Q: What does PBE give for Ti4CN3 [Cmmm] (-0.5% biaxial strain in the (100) plane)?
A: The mean atomic volume is 9.6 A^3/atom.

Task: estimate the r2SCAN result for beta-LiAl [Fd-3m].
Answer: mean atomic volume 16.0 A^3/atom

Task: estimate the PET-MAD-S 1.6 (machine-learned potential) result for CuIn [P4/mmm].
Answer: mean atomic volume 16.8 A^3/atom

Experiment gives unstrained SrZn2Sb2 (P-3m1) a volume of 27.06 Å³/atom (diffraction).
Task: estimate the SevenNet-l3i5 (machine-learned potential) result for SrZn2Sb2 [P-3m1] (-1.5% uniaxial strain along [11-20]).
Answer: mean atomic volume 27.8 A^3/atom

Task: estimate the r2SCAN result for lead zirconate titanate 50/50 (Pb₂ZrTiO₆) [R3m, No. 160].
Answer: mean atomic volume 13.5 A^3/atom

When TiO2 (Pbca) is measured, the volume is 10.72 Å³/atom (diffraction).
Q: What does PBEsol give for brookite TiO2 [Pbca]?
A: The mean atomic volume is 10.7 A^3/atom.

Measurements on CaBr2 (Pnnm) find a volume of 32.74 Å³/atom (diffraction).
Q: What does PBE give for orthorhombic calcium dibromide?
A: The mean atomic volume is 33.6 A^3/atom.

Q: What does PET-MAD-S 1.6 (machine-learned potential) give for HgCdS₂ [Cm, No. 8] (-1% uniaxial strain along [100])?
A: The mean atomic volume is 25.7 A^3/atom.